Simulation summary

We ran PBEsol on Ti<sub>2</sub>MoNiSi<sub>4</sub> [Pm, monoclinic] ([010]–[001] shear strain: +2.25%) and found that its electronic density of states near the Fermi level (within about 0.2 eV) is 0.387 states/eV per atom, its elastic strain energy is 3.344 meV per atom and its σ<sub>shear</sub> is 3.432 GPa.
We ran PBE+D3(BJ) on ordered W<sub>0.25</sub>Mo<sub>0.75</sub>S<sub>1.5</sub>Se<sub>0.5</sub> [Cm, monoclinic] (at 4 gigapascals) (remark: doubtful) and found that its electron band mass is 0.49 mₑ.
We ran LDA on rock-salt InN and found that its volume per atom is 12.2 Å^3/atom. Measurements on InN (P63mc) find a volume of 15.39 Å³/atom (diffraction).
When ordered CdS<sub>0.25</sub>Se<sub>0.5</sub>Te<sub>0.25</sub> [Pm, monoclinic] (uniaxially strained by -1.5% along [010]) is calculated with Stillinger-Weber (force field), the volume per atom is 28.2 Å^3/atom.
We ran r2SCAN on ordered PbSi<sub>0.5</sub>Ge<sub>1.5</sub> [P3m1, trigonal] and found that its formation energy per atom is 0.28 eV per atom.
We ran PBE+D4 on Ga<sub>2</sub>NAs [P-4m2, tetragonal] ([001]–[110] shear strain: +0.75%) and found that its elastic strain energy is 0.029 meV per atom and its σ<sub>shear</sub> is 0.326 GPa.
When rock-salt HfN is calculated with PBE, the ν<sub>VRH</sub> is 0.255, the longitudinal sound velocity v<sub>l</sub> (polycrystalline) is 5.941 km s⁻¹, the polycrystalline transverse sound velocity is 3.408 km s⁻¹ and the elastic-constant Debye temperature T<sub>D</sub> is 497.1 K. As measured, it has a Poisson's ratio of 0.25 (cubic) and a Debye temperature of 421 K (B1, calorimetric, computed per mole of metal atoms only, low-temperature specific heat).
When SnGe<sub>7</sub>Si<sub>4</sub> [Cm, monoclinic] is calculated with MACE-MPA-0 (machine-learned potential), the wavenumber of the lowest-lying optical phonon at the Brillouin zone centre (negative if imaginary) is 70.79 cm^-1.
When SiGe5N8 [Pm] (+3% biaxial strain in the (001) plane) is calculated with PBE, the longest Ge–X distance (X = first-shell neighbor) is 1.914 Å and the ε<sub>⊥</sub> (normal to the (001) plane) is -2.428 %.
We ran PBE on GaAl6SbAs6 [Imm2] and found that its formation energy per atom is -0.40 eV per atom.
When ordered Hf<sub>0.2</sub>Zr<sub>0.8</sub>N [I4/m, tetragonal] (uniaxially strained by -1.5% along [001]) is calculated with r2SCAN, the electronic density of states near the Fermi level (within about 0.2 eV) is 0.299 states/eV per atom.
When YFe<sub>5</sub> [P6/mmm, hexagonal] (-2% (0001) biaxial strain) is calculated with PBEsol, the a-axis lattice constant is 4.799 Å, the unit-cell edge length c is 3.928 Å, the crystal density is 7.803 g/cm³, the ⟨d<sub>NN</sub>⟩ is 2.463 Å, the d<sub>min</sub>(Fe–first shell) is 2.399 Å and the longest Fe–X distance (X = first-shell neighbor) is 2.403 Å. In experiments on unstrained YFe5 (P6/mmm), a = 4.87, c = 4.06 Å (diffraction).
We ran revPBE on a two-dimensional structure of WTe<sub>2</sub> (under an in-plane biaxial strain of +1.5%) and found that its electronic density of states near the Fermi level (within about 0.2 eV) is 0.142 states/eV per atom, its elastic strain energy is 5.912 meV per atom and its mean in-plane 2D stress (positive = tensile) is 1.706 N/m.
When TiSiC<sub>2</sub> [P6<sub>3</sub>mc, hexagonal] ([1-100]–[0001] shear strain: +1.12%) is calculated with PBE, the electron band mass is 0.38 mₑ.
We ran PBEsol on La<sub>4</sub>Y<sub>2</sub>O<sub>9</sub> [C2/m, monoclinic] and found that its a-axis lattice constant is 13.57 Å, its length of lattice vector b is 3.826 Å, its unit-cell edge length c is 8.891 Å, its crystal density is 6.475 g/cm³, its ⟨d<sub>NN</sub>⟩ is 2.317 Å and its lattice angle β of the conventional cell is 102.8 deg.
We ran PET-OMat-S (machine-learned potential) on ZrTa<sub>3</sub>Si<sub>4</sub> [Pmm2, orthorhombic] and found that its volume per atom is 16.7 Å^3/atom.
We ran PET-MAD-S 1.6 (machine-learned potential) on Nb8C3N5 [Pmmm] (+1.5% biaxial strain in the (001) plane) and found that its elastic strain energy is 6.186 meV per atom and its average of the two in-plane principal stresses (tension taken as positive) is 5.728 GPa.
When RuAl [R-3m, rhombohedral] is calculated with MS2, the formation energy per atom is -0.34 eV per atom. When RuAl (Pm-3m) is measured, the formation enthalpy is -124.1 kJ/mol (powder, direct synthesis calorimetry).
When ordered InGa<sub>0.5</sub>Al<sub>0.5</sub>O<sub>3</sub> [P-6m2, hexagonal] is calculated with PBE, the m<sub>h</sub>* (harmonic average over directions) is 1.843 mₑ.
We ran SevenNet-0 (machine-learned potential) on SbO<sub>2</sub> [Fm-3m, cubic] and found that its formation energy per atom is -1.03 eV per atom. Measurements on Sb2O4 (phase not stated) find a formation enthalpy of -895 kJ/mol, or -1.55 eV/atom (298 K).
When GaVSe<sub>4</sub> [Cmmm, orthorhombic] is calculated with LDA, the magnetization M is 0.00 μB/atom.
When LiFeNbO<sub>4</sub> [P4<sub>3</sub>22, tetragonal] is calculated with PBE+U, the a-axis lattice constant is 6.301 Å and the unit-cell edge length c is 8.338 Å.
When B2 MnZn is calculated with SevenNet-0 (machine-learned potential), the volume per atom is 13.6 Å^3/atom. In the lab, it shows a volume of 14.47 Å³/atom (diffraction).
When a sheet of BiSbTe3 is calculated with r2SCAN+rVV10, the electron affinity χ is 4.18 eV.
When GeSi7 [P-43m] (-1% uniaxial strain along [111]) is calculated with GFN1-xTB (tight binding) (remark: without LO-TO splitting), the maximum zone-center phonon frequency (no LO-TO splitting) is 447 cm^-1.
We ran PBE on RuNiCu [I4mm, tetragonal] (uniaxially strained by +1% along [100]) and found that its electronic density of states near the Fermi level (within about 0.2 eV) is 1.292 states/eV per atom, its mean Fermi speed is 2.724 10⁵ m/s, its elastic strain energy is 0.755 meV per atom and its σ (uniaxial, tension positive) is 1.767 GPa.
We ran MS2 on ordered Sn<sub>0.5</sub>Ge<sub>0.5</sub> [R-3m, rhombohedral] and found that its electronic density of states near the Fermi level (within about 0.2 eV) is 0.153 states/eV per atom and its mean Fermi speed is 4.934 10⁵ m/s.
When gamma-VH<sub>2</sub> is calculated with PBEsol (remark: without LO-TO splitting), the maximum zone-center phonon frequency (no LO-TO splitting) is 1379 cm^-1.
We ran PBE on CoAgCu3 [Imm2] (-1.5% uniaxial strain along [010]) and found that its magnetization M is 0.33 μB/atom.
We ran PBE on face-centered cubic Au and found that its electronic density of states near the Fermi level (within about 0.2 eV) is 0.293 states/eV per atom, its mean Fermi speed is 13.28 10⁵ m/s, its Voigt–Reuss–Hill shear modulus is 19.38 GPa, its isotropic Young's modulus in the Voigt–Reuss–Hill (VRH) scheme is 55.55 GPa, its C<sub>11</sub> is 153.4 GPa and its C<sub>12</sub> is 130.9 GPa. Experiment gives it a shear modulus of 27.5 GPa, a Young's modulus of 78 GPa (isotropic), a C11 of 196 GPa (single crystal) and a C12 of 163 GPa (fcc, 298 K).
We ran PBE+U on Cr3PO7 [R3m] and found that its magnetization M is 0.82 μB/atom.
When delta′-Ti<sub>2</sub>N [I4<sub>1</sub>/amd, tetragonal] (+1% (001) biaxial strain) is calculated with PET-OMAD-S (machine-learned potential), the volume per atom is 12.5 Å^3/atom. Experiment gives unstrained Ti2N (I41/amd) a volume of 12.58 Å³/atom (diffraction).